HSE06 hybrid DFT run on Hf2Ge (I4/mcm) finished: theoretical energy band gap = 0.00 eV; vs experiment: band gap = 0 eV (metallic, no gap)
LAK run on NaTl3Br4 (Cmmm) finished: theoretical energy band gap = 2.56 eV
HSE12 run on L10 CrPt finished: theoretical energy band gap = 0.00 eV
BEEF-vdW run on W4Si3Ge5 (Imm2), at 10 GPa finished: theoretical energy band gap = 0.00 eV
HSEsol run on B2 titanium aluminide (Pm-3m) finished: theoretical energy band gap = 0.00 eV; vs experiment: TiAl (P4/mmm): band gap = 0 eV (metallic, no gap)
r2SCAN+rVV10 run on nickel selenide (R-3m) finished: theoretical energy band gap = 0.00 eV
DFT (PBEsol) run on Ba2CaV2O8 (R-3m), on the lattice of Ba2SrV2O8 finished: theoretical energy band gap = 3.72 eV
M06-SX run on Mg4HgS2Se3 (R3m), +3.6% shear strain between [11-20] and [0001] finished: theoretical energy band gap = 1.89 eV
HISS+SOC run on InGa4As5 (Imm2) finished: theoretical energy band gap = 1.25 eV; vs experiment: Ga0.8In0.2As (alloy, F-43m): band gap = 1.13 eV (film, 300 K, direct, epitaxial single crystal on (100) GaAs, n = 1e17 to 1e18 cm-3, electroreflectance)
HSE06 hybrid DFT run on TaMn4Ru (F-43m), (111) plane strained biaxially by -2% finished: theoretical energy band gap = 0.00 eV
vdW-DF-cx run on FeCoPt2 (P4/mmm) finished: theoretical energy band gap = 0.00 eV
LDA (VWN) run on Sr2AuO2Br (R-3m), at the lattice parameters of Ba2AuO2Br finished: theoretical energy band gap = 2.37 eV
evGW@r2SCAN run on CaGaPO (P3m1) finished: theoretical energy band gap = 3.43 eV
optB88-vdW run on AlB2-type ScZn2 finished: theoretical energy band gap = 0.00 eV
r2SCAN+SOC run on Hf2SnSb3 (P-4m2) finished: theoretical energy band gap = 0.00 eV
rev-vdW-DF2 run on Ba3InO (Pm-3m), (001) plane strained biaxially by +2% finished: theoretical energy band gap = 0.00 eV
MGGAC run on half-Heusler ScAuSn, under 2 GPa (remark: doubtful: the gap is so narrow that the bands may be crossed or inverted) finished: theoretical energy band gap = 0.06 eV
HSE06 hybrid DFT run on Mg3Zn2S3Se2 (R3m), at the lattice parameters of Cd3Zn2S3Se2 finished: theoretical energy band gap = 2.82 eV
DD-r2SCANH run on Li2ScGaS4 (I-4) finished: theoretical energy band gap = 4.72 eV
WC run on BaNiCu2 (R-3m) finished: theoretical energy band gap = 0.00 eV
HSE06 hybrid DFT run on TiHfSSe3 (P3m1), at 0.5 GPa (remark: doubtful) finished: theoretical energy band gap = 0.40 eV
HSE06 hybrid DFT run on Mg2ZnN2 (I4/mmm), under 8 GPa finished: theoretical energy band gap = 1.15 eV
HSE12 run on spinel magnesium orthosilicate finished: theoretical energy band gap = 7.53 eV; vs experiment: Mg2SiO4 (forsterite, Pnma): optical gap = 7.5 eV (single crystal, onset of absorption, possibly excitonic, band gap may be higher, optical transmission)
r2SCAN+D3(BJ)-ATM run on pyrite titanium dioxide finished: theoretical energy band gap = 1.82 eV; vs experiment: TiO2 (anatase, I41/amd): band gap = 3.23 eV